Crystal & Space group & Case & experiment & Method & Remark & Result \\
\hline
wolframite-type InVO$_4$ & - & +1% (100) biaxial strain & unstrained InVO4 (phase not stated): density 4.61 g/cm³ (crystalline phase) & r2SCAN & - & unit cell dimension a 4.699 Å; lattice parameter b 5.692 Å; cell length c 5.002 Å; theoretical density 5.707 g/cm3; average distance from each atom to its closest neighbor 1.843 Å; minimum distance from In to its nearest neighbors 2.091 Å \\
LuNb$_2$Al$_4$ & I4/mmm, no. 139 & +3% (001) biaxial strain & - & r²SCAN+SOC & - & DOS within ~0.2 eV of E$_F$ 0.512 states/eV per atom; total energy per atom referenced to zero strain 25.16 meV/atom; direction-averaged in-plane stress σ$_{ip}$ (positive for tension) 6.804 GPa \\
Ti4Mn2Rh4Au2Al3Ga & Fmm2 & -1.5% uniaxial strain along [010] & - & r2SCAN & - & unit cell dimension a 8.480 Å; lattice parameter b 8.366 Å; cell length c 12.72 Å; theoretical density 9.257 g/cm3; average distance from each atom to its closest neighbor 2.581 Å; minimum distance from Al to its nearest neighbors 2.574 Å \\
V4C2SnPb & P-6m2 & - & - & PBEsol & - & E$_{form}$ -0.35 eV/atom \\
YbVO$_4$ & I4$_1$/amd, no. 141 & - & bulk modulus 141 GPa (powder, high-pressure X-ray diffraction in methanol-ethanol) & PET-OMat-S (machine-learned potential) & - & bulk modulus B 136 GPa \\
AgHgSI & Pmma, no. 51 & +1.6% (001) biaxial strain & - & r2SCAN & - & longest S bond length in the first coordination shell 2.557 Å; ε$_{zz}$ (z normal to the (001) plane) -2.291 % \\
Ti4IrAu & P4/mmm & - & - & SevenNet-0 (machine-learned potential) & - & lowest zone-center optical phonon frequency (negative if imaginary) 55.83 cm⁻¹ \\
Ga3AlP4 & Cm & - & - & SevenNet-0+D3(BJ) (machine-learned potential) & - & E$_{form}$ -0.45 eV/atom \\
ZrW$_2$TaC$_4$ & C2/m, no. 12 & - & - & r2SCAN & doubtful: the cell's symmetry or starting geometry may have kept it from a lower structure & unit cell dimension a 10.45 Å; lattice parameter b 3.155 Å; cell length c 5.492 Å; average distance from each atom to its closest neighbor 2.202 Å; lattice angle β of the conventional cell 100.1 ° \\
Be$_2$Sn$_2$P$_3$Bi & C2, no. 5 & - & - & vdW-DF2 & - & G$_{Hill}$ 37.09 GPa; Young's modulus E in the Hill approximation 90.29 GPa; Hill-averaged Poisson ratio 0.217; longitudinal wave velocity of the polycrystalline aggregate 4.626 km s⁻¹; polycrystalline transverse sound velocity 2.781 km s⁻¹; Debye temperature Θ$_D$ from the average sound velocity 316.9 K \\
Cd3ZnS2Se2 & P3m1 & - & - & vdW-DF & - & mean atomic volume 27.3 Å3/atom \\
Ti$_4$NiAg & P4/mmm, no. 123 & - & - & EAM (force field) & - & lowest zone-center optical phonon frequency (negative if imaginary) 78.78 cm⁻¹ \\
RbNbO$_3$ & R3m, no. 160 & - & - & PBEsol & doubtful: the cell is unstable against strain in DFT & elastic stiffness c44 27.50 GPa; Hill-averaged Poisson ratio 0.361; longitudinal wave velocity of the polycrystalline aggregate 5.156 km s⁻¹; polycrystalline transverse sound velocity 2.402 km s⁻¹; Debye temperature Θ$_D$ from the average sound velocity 339.0 K \\
CO$_2$ & P4$_2$/mnm, no. 136 & at 4 GPa & - & LDA & - & calculated band gap 5.95 eV \\
MnRuNi2Al4 & No. 123 & - & - & MACE-MPA-0 (machine-learned potential) & - & elastic stiffness c44 112.9 GPa; Hill-averaged Poisson ratio 0.291; longitudinal wave velocity of the polycrystalline aggregate 6.508 km s⁻¹; polycrystalline transverse sound velocity 3.534 km s⁻¹; Debye temperature Θ$_D$ from the average sound velocity 503.1 K \\
Co$_4$CuSe$_8$ & F-43m, no. 216 & +0.5% (111) biaxial strain & - & r2SCAN & - & DOS within ~0.4 eV of E$_F$ 0.510 states/eV per atom; total energy per atom referenced to zero strain 0.225 meV/atom; direction-averaged in-plane stress σ$_{ip}$ (positive for tension) 0.481 GPa \\
Lu$_2$Ir$_5$B$_4$ & Fmmm, no. 69 & - & - & PET-OMat-S (machine-learned potential) & - & mean atomic volume 13.7 Å3/atom \\
CsBrCl$_2$ & P6$_3$/mmc, no. 194 & - & - & HSE06 & - & calculated band gap 3.99 eV \\
CuZn7 & Fm-3m & - & - & WC & - & DOS within ~0.2 eV of E$_F$ 0.309 states/eV per atom \\
Sr$_4$Bi$_2$Se & I4/mmm, no. 139 & - & - & HSE06 & - & E$_{form}$ -1.25 eV/atom \\
Sc2W2BC2 & P1 & -0.8% biaxial strain in the (001) plane & - & PBEsol & - & mean atomic volume 12.8 Å3/atom \\
CdPbTe2 & P4/mmm & - & - & r2SCAN & - & bulk modulus B 46 GPa \\
Rb$_2$LiAlH$_6$ & Fm-3m, no. 225 & - & - & TASK & - & hole effective mass (harmonic mean over directions) 0.834 m0; median optical transition energy 9.576 eV \\
Bi2O3 & P-421c & -0.5% biaxial strain in the (001) plane & unstrained Bi2O3 (β, P-421c): band gap 2.58 eV (indirect) & HSE06 & - & calculated band gap 2.63 eV \\